Within DFT-PBE, NaInSe₂ (R3̄m) (+2.4% axial strain along [11̄00] at fixed cross-section) is found to have a calculated smallest direct gap of 1.204 eV.
YSc₂GaN₄ (I4̄m2) was studied in HSEsol, where its calculated smallest direct gap equals 1.651 eV.
β-trisilicon tetranitride (+2.4% [11̄00] uniaxial strain) was studied in GFN1-xTB (tight binding), where its calculated smallest direct gap equals 5.002 eV. Measurements on unstrained Si3N4 (γ, spinel, Fd-3m) find a band gap of 5.05 eV (direct).
BaAgAs (P6₃/mmc) (with the lattice vectors of SrAgAs) was studied in DFT-r2SCAN, where its calculated smallest direct gap equals 0.707 eV.
Ge₃Si₃N₈ (Cc) (-1% equibiaxial strain in (100)) was studied in HSE06@PBE, where its calculated smallest direct gap equals 4.705 eV.
Within revTPSS, SrCaTiSnO₆ (P4mm) is found to have a calculated smallest direct gap of 2.520 eV.
Within revTPSS, lanthanum aluminium oxide (I4/mcm) (+1% equibiaxial strain in (001)) is found to have a calculated smallest direct gap of 3.720 eV. Measurements on unstrained LaAlO3 (perovskite, R-3c) find a band gap of 5.6 eV.
GeSi₃C₃Sn (P3m1) (+3% equibiaxial strain in (0001), other strain components zero) was studied in GFN1-xTB (tight binding) (remark: doubtful: the gap is so narrow that the bands may be crossed or inverted), where its calculated smallest direct gap equals 0.088 eV.
Cd₃ZnS₄ (P4̄3m) (external pressure of 1.5 GPa) was studied in DFT (LDA), where its calculated smallest direct gap equals 1.224 eV.
Ca₂CdSnCl₈ (P4mm) was studied in DFT (LDA), where its calculated smallest direct gap equals 2.177 eV.
Cd₅Se₂Te₃ (Cm) was studied in DFT-PBE, where its calculated smallest direct gap equals 0.393 eV.
Within HSE06@PBE, cesium hexaiodoplatinate(IV) (Fm3̄m) (-2.4% equibiaxial strain in (001)) is found to have a calculated smallest direct gap of 1.102 eV. Measurements on unstrained Cs2PtI6 (Fm-3m) find an optical gap of 1.3 eV (powder, UV-vis-NIR with integrating sphere).